r²SCAN run on Mo3P5 (P-6m2) finished: volume = 15.9 Å³/atom
r2SCAN+rVV10 run on RhI₃ (rhodium(III) iodide) (C2/m) finished: volume = 32.5 Å³/atom
r2SCAN+U run on CuNi₂(PO₄)₂ (P1̄) finished: volume = 10.9 Å³/atom
GGA-PBE run on monoclinic sodium hexafluorovanadate(III) finished: volume = 13.1 Å³/atom; vs measured: volume 12.56 Å³/atom (diffraction)